formula, symmetry, case, observed, theory, result
FeScGe, No. 157, -, -, DFT-PBE, a 6.482 angstrom; cell length c 3.961 angstrom
SnSi₅, No. 156, "Ga_Si center (site 1 of 5), 1 in every 20 substituted", -, DFT-PBE, a 3.992 angstrom; cell length c 9.916 angstrom; average distance from the impurity site to the 4 nearest atoms 2.477 angstrom; per-atom volume change ΔV/V0 0.285 %
AlSc₃N₄, No. 166, -, -, DFT-PBE, a 3.129 angstrom; cell length c 30.49 angstrom; density ρ 4.199 g/cm^3; mean nearest-neighbour distance 2.196 angstrom; shortest nearest-neighbor distance 2.131 angstrom
Al₅Ta, No. 182, "Hg_Al center (site 2 of 3), 3.33% Hg doping", -, DFT-PBE, a 5.057 angstrom; cell length c 8.979 angstrom; average distance from the impurity site to the 12 nearest atoms 2.929 angstrom; per-atom volume change ΔV/V0 1.489 %
NbTiCN, No. 187, "Mn_Ti center (next to 5 N), 11.1% Mn doping", -, DFT-r2SCAN, a 3.620 angstrom; cell length c 12.94 angstrom; average distance from the impurity site to the 5 nearest atoms 2.149 angstrom; per-atom volume change ΔV/V0 0.168 %
SnGeSe2, P21/m, -, -, rev-vdW-DF2, a 4.441 angstrom; b lattice parameter 4.044 angstrom; cell length c 11.40 angstrom; density ρ 5.667 g/cm^3; mean nearest-neighbour distance 2.653 angstrom; interaxial angle β in the conventional cell 90.60 deg
Al₂GaPAs₂, No. 8, "Te_P center, 25% Te doping", -, DFT-r2SCAN, a 13.24 angstrom; b lattice parameter 4.019 angstrom; cell length c 5.657 angstrom; average distance from the impurity site to the 4 nearest atoms 2.700 angstrom; per-atom volume change ΔV/V0 3.039 %
InGa4Sb5, Cm, "Zn substituting for Ga (site 1 of 4), 8.33% Zn", -, DFT-PBEsol, a 7.572 angstrom; b lattice parameter 4.370 angstrom; cell length c 18.00 angstrom; average distance from the impurity site to the 4 nearest atoms 2.616 angstrom; per-atom volume change ΔV/V0 -1.053 %
Ga₂TiHfAs₂, No. 5, "Nb_Ti center, 1 in every 6 substituted", -, DFT-PBEsol, a 5.113 angstrom; b lattice parameter 8.647 angstrom; cell length c 5.144 angstrom; average distance from the impurity site to the 10 nearest atoms 2.831 angstrom; per-atom volume change ΔV/V0 0.059 %
Sc₄YN₅, No. 12, "C_N center (next to 6 Sc), 1 in every 15 substituted", -, DFT-PBE, a 10.79 angstrom; b lattice parameter 3.256 angstrom; cell length c 7.999 angstrom; average distance from the impurity site to the 6 nearest atoms 2.303 angstrom; per-atom volume change ΔV/V0 0.735 %
Be3Ti, C2/m, -, -, DFT-PBEsol, a 7.697 angstrom; b lattice parameter 4.444 angstrom; cell length c 7.487 angstrom
WZrSeTe3, P3m1, -, -, rev-vdW-DF2, a 3.668 angstrom; cell length c 13.76 angstrom
Cu3Ti-type SnCu₃, -, -, "a = 4.32, b = 5.49, c = 4.74 Å (diffraction, on the paper's own axes), density 8.9 g/cm³ (orthorhombic Cu3Ti type)", DFT-PBEsol, a 4.271 angstrom; b lattice parameter 5.441 angstrom; cell length c 4.770 angstrom; density ρ 9.269 g/cm^3; mean nearest-neighbour distance 2.598 angstrom; shortest nearest-neighbor distance 2.566 angstrom
Al₂NP, No. 166, "Se_P center, 1 in every 7 substituted", -, DFT-r2SCAN, a 3.195 angstrom; cell length c 16.33 angstrom; average distance from the impurity site to the 6 nearest atoms 2.518 angstrom; per-atom volume change ΔV/V0 1.978 %
LiAgH3, R3c, -, -, DFT-PBE, a 4.994 angstrom; cell length c 13.30 angstrom; density ρ 4.087 g/cm^3; mean nearest-neighbour distance 1.917 angstrom; shortest nearest-neighbor distance 1.857 angstrom
SiGe, No. 44, "Sn_Ge center, 1 in every 16 substituted", -, DFT-PBE, a 3.985 angstrom; b lattice parameter 6.893 angstrom; cell length c 6.903 angstrom; average distance from the impurity site to the 4 nearest atoms 2.596 angstrom; per-atom volume change ΔV/V0 1.457 %
ScInN2, P3m1, "O substituting for N (next to 3 In and 1 Sc), 1 in 18", -, DFT-r2SCAN, a 3.554 angstrom; cell length c 5.497 angstrom; average distance from the impurity site to the 4 nearest atoms 2.193 angstrom; per-atom volume change ΔV/V0 0.674 %
rock-salt calcium selenide, -, "Bi_Ca center, 1 in every 16 substituted", -, DFT-r2SCAN, a 5.961 angstrom; average distance from the impurity site to the 6 nearest atoms 3.030 angstrom; per-atom volume change ΔV/V0 0.901 %
Ni₂PtCoSi₄, No. 11, -, -, DFT-PBEsol, a 7.761 angstrom; b lattice parameter 3.358 angstrom; cell length c 7.787 angstrom; density ρ 7.956 g/cm^3; mean nearest-neighbour distance 2.293 angstrom; interaxial angle β in the conventional cell 95.75 deg
zinc germanium nitride, No. 156, -, -, DFT-PBEsol, a 3.172 angstrom; cell length c 5.289 angstrom; density ρ 5.984 g/cm^3; mean nearest-neighbour distance 1.873 angstrom; shortest nearest-neighbor distance 1.780 angstrom
InGaPAs, Pmm2, "Al substituting for Ga, under -1% of biaxial strain in the (100) plane ({100} on the underlying tetragonal axes), 1 in 8", -, DFT-PBE, a 4.097 angstrom; b lattice parameter 4.134 angstrom; cell length c 5.821 angstrom; average distance from the impurity site to the 4 nearest atoms 2.445 angstrom; per-atom volume change ΔV/V0 -0.017 %
ZnAl2, P-3m1, "Ga substituting for Al, under -3% of biaxial strain in the (0001) plane ({111} on the underlying cubic axes), 5.56% Ga", -, DFT-PBE, a 2.741 angstrom; cell length c 7.187 angstrom; average distance from the impurity site to the 12 nearest atoms 2.820 angstrom; per-atom volume change ΔV/V0 0.449 %
alpha-germanium telluride, -, -, "a = 4.156, c = 10.663 Å (rhombohedral, hexagonal axes), density 6.19 g/cm³ (298 K)", DFT-PBE, a 4.219 angstrom; cell length c 10.86 angstrom; density ρ 5.957 g/cm^3; mean nearest-neighbour distance 2.847 angstrom; shortest nearest-neighbor distance 2.847 angstrom
BiSb5Te6, P3m1, -, -, PBE+D3(BJ), a 4.311 angstrom; cell length c 23.46 angstrom